PET-OMAD-S (machine-learned potential) run on Be5Sc in P6/mmm finished: energy of formation = -0.20 eV per atom
PBEsol run on Ti2SnSiO8 in Pmmm, at 16 GPa finished: mean electron mass = 0.87 electron masses
PBE run on Fe₆PtNi₅ in No. 123 finished: volume = 11.8 Å³ per atom
PBEsol run on TiWN in Cm finished: theoretical band gap = 0.00 eV
PBEsol run on perovskite BaZrS3 in Pnma, +3% biaxial strain in the (010) plane finished: volume = 25.5 Å³ per atom
PBE run on RhCu in No. 65 finished: volume = 13.5 Å³ per atom
PET-OMat-S (machine-learned potential) run on CoNi4Si10 in Immm finished: bulk modulus = 144 GPa
LDA run on ordered TiS₁.₅Se₀.₅, isolated sheet, +1% uniaxial strain along the shortest lattice vector finished: energy relative to the unstrained cell = 0.593 meV/atom, uniaxial stress, positive in tension = 0.765 N/m
PBE run on ordered Sn₀.₅Ge₁.₅SiN₄ in No. 6, shear strain of +4.5% between the [001] and [010] directions finished: mean electron mass = 0.29 electron masses
EAM (force field) run on Cu, +3% (110) biaxial strain, out-of-plane dimension fixed finished: energy relative to the unstrained cell = 21.82 meV/atom, mean in-plane stress, positive in tension = 9.500 GPa
PBE run on Ga₅Al₂P₂As₅ in No. 160, uniaxially strained by +3% along [11̄00] finished: energy relative to the unstrained cell = 6.742 meV/atom, uniaxial stress, positive in tension = 3.227 GPa
r2SCAN run on BaSc₂HfO₆ in No. 155 finished: volume = 13.2 Å³ per atom
PBE run on Mg2SnGeO6 in R3, +1% biaxial strain in the (11-20) plane finished: lattice constant c = 13.94 Å, density = 5.150 g/cm³, mean distance to the nearest neighbour = 1.981 Å, shortest distance from O to its first shell of neighbours = 1.899 Å, longest distance from O to its first shell of neighbours = 2.202 Å, strain normal to the (11-20) plane = -0.691 %
PBE+U run on Ti2V6AgO13 in P1 finished: energy of formation = -2.56 eV per atom
PBEsol+D3(BJ) run on InGaSSe, sheet, +1.2% uniaxial strain in its plane, at right angles to a shortest lattice vector (remark: doubtful) finished: ionization potential = 6.01 eV
PBE0 run on BiScS₃ in No. 161, at 0.5 gigapascals finished: theoretical band gap = 3.08 eV
PBE+D3(BJ) run on WVS₃Te in No. 156 finished: energy of formation = -0.72 eV per atom
PET-OMat-S (machine-learned potential) run on ordered Na₀.₅Li₀.₅Pd₃ in No. 12, ε_biax = +1% in the (001) plane finished: volume = 15.6 Å³ per atom
AM05 run on RhCuAl₄ in No. 97 finished: volume = 14.8 Å³ per atom
PBE run on α-MnSO₄, uniaxially strained by +2.4% along [010] finished: largest spin moment on one atom = 4.546 μB, energy relative to the unstrained cell = 1.470 meV/atom, uniaxial stress, positive in tension = 1.902 GPa [expt.: unstrained MnSO4 (orthorhombic, Cmcm): ordered moment 4.8 μB (for Mn, 4.2 K)]
PBEsol run on KLaSn₂O₆ in No. 123 finished: lowest optical phonon at the zone centre (negative if imaginary) = 39.41 cm⁻¹
MACE-MPA-0 (machine-learned potential) run on Ga₄Al₃N₄As₃ in No. 8 (remark: doubtful: it relaxed to a cell whose proportions differ from the given one's by over 8%) finished: bulk modulus = 93 GPa
PBEsol run on CoNi5Cu2Al8 in Cmmm finished: density = 6.046 g/cm³, mean distance to the nearest neighbour = 2.483 Å, lattice constant a = 5.756 Å, lattice constant b = 8.143 Å, lattice constant c = 8.149 Å, mean distance from the Co site to its 14 nearest neighbours = 2.651 Å
PET-OMat-S (machine-learned potential) run on Sc₂O₃ in No. 12, uniaxially strained by -3.6% along [001] finished: volume = 12.1 Å³ per atom [expt.: unstrained Sc2O3 (Ia-3): volume 11.89 Å³/atom (296 K, diffraction)]